Simulation summary

Compound  Space group  System  Method  Remark  Result  experimental value
cubic Pt₇Ag  #225  -  EAM (force field)  -  polycrystalline P-wave velocity 4.204 km/s; aggregate shear-wave velocity V_S 1.782 km/s; θ_D^el 243.1 K  -
Ga2Se2Te  I41md  +1% biaxial strain in the (100) plane, other dimensions held  MS-PBEl  -  energy relative to the unstrained structure 1.031 meV atom⁻¹; mean biaxial stress (tension positive) 0.573 GPa  -
orthorhombic CrPt₅  #65  -  MACE-MPA-0 (machine-learned potential)  -  lowest ω_opt(Γ) (< 0 if imaginary) 89.14 cm-1  -
monoclinic TaWV₂C₄  #12  -  PET-OMat-S (machine-learned potential)  -  average volume per atom 10.0 Å^3/atom  -
tetragonal TiCo₂Sn  #123  -0.5% biaxial strain in the (001) plane  MACE-MPA-0 (machine-learned potential)  -  average volume per atom 14.1 Å^3/atom  unstrained TiCo2Sn (Fm-3m): volume = 13.96 Å³/atom (diffraction)
B2AsBi  R3m  on the lattice of B2AsSb  DFT (r2SCAN)  -  elastic stiffness c33 318.6 GPa; elastic stiffness c44 85.33 GPa; Poisson's ratio (Hill) 0.217; polycrystalline P-wave velocity 5.801 km/s; aggregate shear-wave velocity V_S 3.488 km/s; θ_D^el 456.7 K  -
orthorhombic ordered Al₀.₆₂₅Ga₀.₃₇₅N  #21  -  TASK  -  conduction-band effective mass 0.37 m_e  -
tetragonal GeS₂  #122  +2% biaxial strain in the (100) plane, other dimensions held  DFT (PBEsol)  doubtful  harmonic average of the effective mass of holes over crystal directions 0.603 m_e  -
tetragonal Y₄ZrN₅  #87  -  PET-OMAD-S (machine-learned potential)  -  elastic stiffness c44 131.7 GPa; Poisson's ratio (Hill) 0.210; polycrystalline P-wave velocity 7.744 km/s; aggregate shear-wave velocity V_S 4.689 km/s; θ_D^el 646.1 K  -
rhombohedral NaUO₄  #166  +3.6% biaxial strain in the (0001) plane, other dimensions held  DFT (r2SCAN)  -  average distance from each atom to its closest neighbor 2.149 Å; minimum first-shell coordination distance d_min of O 1.840 Å; longest O–neighbour distance in the first coordination sphere 2.386 Å  -
orthorhombic ordered Cs₂MgSn₀.₅Si₀.₅  #38  -  hybrid DFT (HSE06)  -  average volume per atom 45.5 Å^3/atom  -
Co2CuSn  Fm-3m  -  DFT-LDA  without LO-TO splitting  highest optical phonon frequency at Γ 256 cm-1  -
CuInBr4  C2/m  -  PBEsol+D3(BJ)  -  E_form -0.84 eV/atom  -
rhombohedral AgCu₂Bi₄  #166  -  PET-OMat-S (machine-learned potential)  -  elastic stiffness c44 16.83 GPa; Poisson's ratio (Hill) 0.424; polycrystalline P-wave velocity 2.603 km/s; aggregate shear-wave velocity V_S 0.943 km/s; θ_D^el 108.6 K  -
monoclinic Pt₃Si  #12  -3% biaxial strain in the (100) plane, other dimensions held  PET-OMat-S (machine-learned potential)  -  energy relative to the unstrained structure 42.81 meV atom⁻¹; mean biaxial stress (tension positive) -16.35 GPa  -
orthorhombic Ga₂AlAs₃  #22  on the lattice of Ga2AlSb3  hybrid DFT (HSE06)  -  N(E) within ~0.2 eV of E_F 0.333 states/eV per atom  -
trigonal ordered Al₀.₅Ga₀.₅N  #156  +2.4% uniaxial strain along [11-20]  hybrid DFT (HSE06)  -  calculated bandgap energy 3.64 eV  -
Heusler Co2FeGe  Fm-3m  -  HSEsol  -  average volume per atom 11.3 Å^3/atom  -
trigonal Ca₂Al₂Se₃Te₂  #164  -  vdW-DF  -  calculated bandgap energy 1.55 eV  -
orthorhombic Y₅Ga₃N₈  #21  -  DFT (PBEsol)  -  calculated bandgap energy 0.93 eV  -
cubic TaCo₄Au  #216  spins ferromagnetic  hybrid DFT (HSE06)  doubtful  net magnetization 1.05 μB/atom  -
tetragonal CaAg₂SnSe₄  #121  -  DFT (r2SCAN)  -  conduction-band effective mass 0.17 m_e  -
tetragonal TiIr  -  -2.4% uniaxial strain along [001]  hybrid DFT (HSE06)  -  calculated bandgap energy 0.00 eV  unstrained TiIr (phase not stated): band gap = 0 eV (a metal, no gap)
orthorhombic ordered Sc₀.₂In₀.₆Al₀.₂N  #44  +2% biaxial strain in the (001) plane  hybrid DFT (HSE06)  -  calculated bandgap energy 1.56 eV  -
tetragonal ordered Nb₂W₂.₅Mo₀.₅  #123  -  v2-sregTM  -  N(E) within ~0.2 eV of E_F 0.512 states/eV per atom  -
rhombohedral Ca₂N  #166  -  r²SCAN+D3(BJ)  -  a 3.572 Å; lattice parameter c 19.06 Å; ρ_calc 2.228 g/cm3; average distance from each atom to its closest neighbor 2.409 Å  a = 3.638 Å (anti-CdCl2 type)
tetragonal RuCoIr₆  #123  -  DFT (r2SCAN)  doubtful: a missing or small moment may come from starting with too little spin, or none  N(E) within ~0.4 eV of E_F 1.014 states/eV per atom  -
monoclinic Co₄NiPt₄Cu  #8  at 6 GPa  MVS  -  net magnetization 0.99 μB/atom  -
tetragonal HfTa₃Nb₂Ru₆  #99  -  SevenNet-l3i5 (machine-learned potential)  -  average volume per atom 16.6 Å^3/atom  -
orthorhombic ordered In₁.₅Al₀.₅NAs  #25  -  DFT (r2SCAN)  -  average volume per atom 19.7 Å^3/atom  -
CaIn2O4  Fd-3m  -  DFT (r2SCAN)  -  conduction-band effective mass 0.31 m_e  -
ZnTiGa2  P4/mmm  on the lattice of MgTiGa2  WC  -  bulk modulus 73 GPa  -